DFT-HSE06 predicts that MoSiO5 (#9) has a calculated minimum direct band gap of 3.65 eV.
rev-vdW-DF2 predicts that AuKTe (#63) has a calculated minimum direct band gap of 1.88 eV.
DFT-HSE06 gives Cu2LaBS4 (#40) a calculated minimum direct band gap of 2.45 eV.
DFT-HSE06 predicts that La2CrN4 (P21/m) has a calculated minimum direct band gap of 2.85 eV.
DFT-HSE06 predicts that NbMg2N3 (#36) has a calculated minimum direct band gap of 4.32 eV and a volumetric mass density of 3.90 g/cm³.
DFT-r2SCAN predicts that ZnMoO4 (zinc molybdate) (#88) has a calculated minimum direct band gap of 2.28 eV. When ZnMoO4 (P2/c) is measured, the optical gap is 3.17 eV (at an unstated temperature, by optical absorption, on a powder of microcrystals).
DFT-PBE gives Ta4B2O13 (#5) a calculated minimum direct band gap of 3.20 eV.
r2SCAN+rVV10 predicts that Rb3HgBr5 (I4/mcm) has a calculated minimum direct band gap of 2.63 eV.
r2SCAN+D4 predicts that P4S4 (tetraphosphorus tetrasulfide) (#160) has a calculated minimum direct band gap of 2.36 eV.
DFT-HSE06 gives PdRb2I5 (#12) a calculated minimum direct band gap of 0.94 eV.
DFT-HSE06 predicts that LiBaBi (Pnma) has a calculated minimum direct band gap of 0.91 eV.
DFT-r2SCAN gives MgMn2Cr2Se6 (R-3) a calculated minimum direct band gap of 0.49 eV.
DFT-HSE06 gives ErNd2Li3Se2S4 (#164) (remark: 4f levels left out) a calculated minimum direct band gap of 3.20 eV and a calculated band gap in the presence of spin-orbit coupling of 2.13 eV.
DFT-HSE06 gives LuSCl (P42/mmc) a calculated minimum direct band gap of 3.29 eV.
r2SCAN+rVV10 predicts that NaZnSb (sodium zinc antimonide) (#194) has a calculated minimum direct band gap of 1.09 eV.
HSEsol predicts that GaAgSi2P4 (#82) has a calculated minimum direct band gap of 1.79 eV, a volumetric mass density of 3.88 g/cm³ and an energy above the convex hull of competing phases of -6 meV/atom.
DFT-HSE06 predicts that CaCO3 (R3m) has a calculated minimum direct band gap of 6.40 eV, a volumetric mass density of 2.86 g/cm³ and an energy above the convex hull of competing phases of 72 meV/atom. In the lab, CaCO3 (trigonal (marble), R-3c) shows a density of 2.71 g/cm³.
DFT-HSE06 gives WCr2O6 (#162) a calculated minimum direct band gap of 3.01 eV.
r2SCAN+rVV10 predicts that Mn5Ge3O12 (#146) has a calculated minimum direct band gap of 1.25 eV.
DFT-HSE06 predicts that LuScO3 (lutetium scandate) (#62) has a calculated minimum direct band gap of 6.54 eV, a volumetric mass density of 7.46 g/cm³ and an energy above the convex hull of competing phases of 52 meV/atom.
DFT-r2SCAN predicts that LiPaN2 (I41/amd) has a calculated minimum direct band gap of 2.04 eV.
r2SCAN+U gives LiAuCr2O4 (Cm) a calculated minimum direct band gap of 1.83 eV.
DFT-HSE06 gives wurtzite beryllium oxide (#186) a calculated minimum direct band gap of 9.58 eV. Experiment gives it a band gap of 10.5 eV (300 K, average over anisotropy).
DFT-HSE06 predicts that MgFeGaTe4 (Pm) has a calculated minimum direct band gap of 1.19 eV.